[DFT (PBEsol)] Sn3C2Ge (P3m1, no. 156), -1.2% biaxial strain in the (0001) plane: lattice parameter along the a axis = 3.704 Å, c-axis length = 19.34 Å, volumetric mass density = 6.542 g/cm3, mean nearest-neighbour (NN) spacing = 2.254 Å, shortest C nearest-neighbour distance = 2.184 Å, d_max from C to its first coordination shell = 2.240 Å
[vdW-DF-cx] LiC12 (lithium carbide) (P6/mmm, no. 191): density of states N(E) averaged over approximately E_F ± 0.4 eV = 0.125 states/eV per atom
[PBE+D3(BJ)] NaSb2NbO6 (P4mm), at 1 GPa: V/N = 14.2 A^3/atom
[DFT (PBEsol)] tungsten mononitride (C2/m, no. 12): heat of formation = -0.27 eV per atom [expt.: WN (δ, WC-type, P-6m2): formation enthalpy = -24.5 kJ/mol (298 K)]
[PBE+U] K2In2Cr2O7 (potassium indium chromium oxide) (P-3m1, no. 164): highest spin magnetic moment among all atomic sites = 2.900 μB
[PET-OMAD-S (machine-learned potential)] Cd5Se4Te (I-4m2, no. 119): V/N = 29.3 A^3/atom
[PBEsol+D3(BJ)] GaAl2BN4 (P-6m2): electron effective mass m* = 0.28 m_0
[r2SCAN meta-GGA] Sn2S3Se, free-standing 2D crystal, +6% uniaxial strain along a shortest lattice vector, other dimensions held: mean nearest-neighbour (NN) spacing = 2.568 Å, thickness between the outermost atoms = 3.172 Å, shortest Se nearest-neighbour distance = 2.683 Å, d_max from Se to its first coordination shell = 2.744 Å
[PET-MAD-S 1.6 (machine-learned potential)] Nb2AsP (Cm, no. 8), -3% uniaxial strain along [100]: strain-induced change in total energy = 8.535 meV atom⁻¹, uniaxial stress (+ tensile, − compressive) = -5.657 GPa
[DFT (PBE)] Sr-Zr-Ga-Pb compound SrZrGa2Pb2 (Amm2, no. 38): V/N = 27.4 A^3/atom
[HSE06 hybrid DFT] yttrium platinum antimonide (F-43m, no. 216): calculated minimum direct energy gap = 0.660 eV [expt.: band gap = 0.16 eV (high-temperature resistivity)]
[DFT (PBE)] KLaTi2O6 (potassium lanthanum titanium oxide) (Amm2, no. 38), +2% uniaxial strain along [001]: lattice parameter along the a axis = 7.807 Å, lattice constant b = 5.596 Å, c-axis length = 5.717 Å, volumetric mass density = 4.916 g/cm3, mean nearest-neighbour (NN) spacing = 2.054 Å, shortest Ti nearest-neighbour distance = 1.877 Å
[DFT (PBEsol)] ZrSi3O8 (Fmm2, no. 42), -1.5% biaxial strain in the (100) plane: V/N = 20.3 A^3/atom
[DFT (PBE)] Mg3Zn3SSe5 (Cm, no. 8), +2.25% biaxial strain in the (001) plane: calculated minimum direct energy gap = 1.372 eV
[DFT (PBE)] HfSi2O6 (C222, no. 21), at 4 GPa: calculated minimum direct energy gap = 5.228 eV
[DFT (PBE)] Mn-Fe-Co compound MnFe2Co (P2/m, no. 10), -1% biaxial strain in the (001) plane: lattice parameter along the a axis = 2.435 Å, lattice constant b = 3.961 Å, c-axis length = 4.742 Å, volumetric mass density = 8.325 g/cm3, mean nearest-neighbour (NN) spacing = 2.435 Å, shortest Fe nearest-neighbour distance = 2.435 Å
[DFT (PBEsol)] K (Im-3m) (remark: doubtful): mean nearest-neighbour (NN) spacing = 4.510 Å, lattice parameter along the a axis = 5.208 Å, mean distance between the potassium site and the 8 closest atoms = 4.510 Å [expt.: a = 5.334 Å (bcc)]
[PBE+D3(BJ)] SnPtS4 (tin platinum sulfide) (C2/m, no. 12), +3% uniaxial strain along [001], other dimensions held: mean nearest-neighbour (NN) spacing = 2.462 Å, shortest Sn nearest-neighbour distance = 2.576 Å, d_max from Sn to its first coordination shell = 2.613 Å
[DFT (PBEsol)] Y3TaO7 (yttrium tantalum oxide) (C222_1, no. 20), +2% uniaxial strain along [010]: lattice parameter along the a axis = 7.427 Å, lattice constant b = 10.65 Å, c-axis length = 7.360 Å, volumetric mass density = 6.387 g/cm3, mean nearest-neighbour (NN) spacing = 2.093 Å, shortest Ta nearest-neighbour distance = 1.933 Å [expt.: Y3TaO7 (C2221): a = 7.424, b = 10.476, c = 7.452 Å (diffraction, on the paper's own axes)]
[DFT-LDA] molybdenum diselenide, free-standing 2D crystal, +2.4% uniaxial strain in its plane, at right angles to a shortest lattice vector: CBM depth below vacuum = 3.91 eV
[DFT (PBE)] In7GaAsSb7 (R3m), -2.4% uniaxial strain along [0001]: mean lateral strain ε_lat = 0.578 %
[DFT (PBE)] MgMnSe2 (magnesium manganese selenide) (P-4m2, no. 115): heat of formation = -0.85 eV per atom
[r2SCAN meta-GGA] SrCo4InO7 (strontium cobalt indium oxide) (Cmc2_1, no. 36): net spin moment = 0.06 μB per atom
[DFT (PBE)] CoAsP (Pbca, no. 61): net spin moment = 0.00 μB per atom